First-principles data

P2S3 in Pnma, orthorhombic by DSH => calculated smallest direct gap 1.475 eV
rocksalt AgCl, uniaxial [111] strain of +0.8% by LDA => calculated smallest direct gap 2.725 eV; vs experimental value: unstrained AgCl (Fm-3m): smallest direct gap 5.1 eV (roughly, at an unstated temperature, from the absorption edge)
Ba2BiI in R-3m, rhombohedral by PBEsol => calculated smallest direct gap 0.828 eV
Na2AgBi in Cmcm by DSH => calculated smallest direct gap 0.933 eV
B4NP2As in Pmm2 by B3LYP => calculated smallest direct gap 1.868 eV
Mg2Hg4Se5Te in P3m1, trigonal by MGGAC => calculated smallest direct gap 0.214 eV
Cd3In2GaP3Se3 in Cm, monoclinic, under 3 GPa by HISS+SOC => calculated smallest direct gap 2.021 eV
LiScNiSi in F-43m, cubic, under biaxial strain of +2.4% in the (001) plane, other dimensions fixed by HSE06 => calculated smallest direct gap 1.253 eV, energy relative to the unstrained cell 12.22 meV/atom, mean in-plane stress, positive in tension 5.882 GPa
Ba2HgP2 in I4/mmm, tetragonal by r²SCAN0 => calculated smallest direct gap 2.014 eV
MgO, uniaxial [110] strain of -0.8% by HSE06 => calculated smallest direct gap 6.571 eV; vs experimental value: unstrained MgO (rock-salt, Fm-3m): band gap 7.8 eV (approximate)
Ba2LuAgO4 in P4/mmm, tetragonal by HSE06 => calculated smallest direct gap 3.318 eV
wurtzite CdSe in P6_3mc, hexagonal by PBEsol => calculated smallest direct gap 0.539 eV; vs experimental value: band gap 1.75 eV (wurtzite, 300 K)
Sr2HfS4 in I4/mmm, on the lattice of Ba2HfS4 by LDA => calculated smallest direct gap 0.793 eV
Hf3GeO8 in I-42m, tetragonal by SCAN0 => calculated smallest direct gap 7.575 eV
LiBiOSe in P4/nmm by AM05+SOC => calculated smallest direct gap 1.108 eV
Cd2PbS2Te in P3m1, on the lattice of Cd2HgS2Te by TPSSh => calculated smallest direct gap 1.475 eV